TiV2CrN4 (Cmmm) by PBEsol (remark: doubtful) → cell volume per atom 9 Å³ per atom
InPd₆Sb (P4/mmm) by r²SCAN → cell volume per atom 16 Å³ per atom
ordered ZnSn₀.₅Si₀.₅As₂ (I-4) by optPBE-vdW → cell volume per atom 25 Å³ per atom
Mg2NiO4 (Cmmm) by MACE-MPA-0 (machine-learned potential) → cell volume per atom 11 Å³ per atom
CrS₄V₂ (P-1) by PBEsol → cell volume per atom 14 Å³ per atom
Cd3STe2 (Imm2), -2% biaxial strain in the (001) plane by LDA → cell volume per atom 29 Å³ per atom
MgPbSe₃Sn (I4mm) by PET-OMAD-S (machine-learned potential) → cell volume per atom 25 Å³ per atom
Ga₂Te₅ (I4/m) by HSE06 → cell volume per atom 32 Å³ per atom
β-acetonitrile (C2H3N) (Cmc21), at 2 GPa by r2SCAN+D3(BJ) → cell volume per atom 8 Å³ per atom; vs measured: C2H3N (Cmc21) at ambient pressure: volume 10.74 Å³/atom (206 K, diffraction)
LaB6 (Pm-3m) by PBEsol → cell volume per atom 10 Å³ per atom; vs measured: volume 10.26 Å³/atom (diffraction)
GaMgNiO₄ (Imma) by r²SCAN → cell volume per atom 10 Å³ per atom
BaBr₆LaNa (P3), biaxially strained by -1% in the (0001) plane by r²SCAN → cell volume per atom 31 Å³ per atom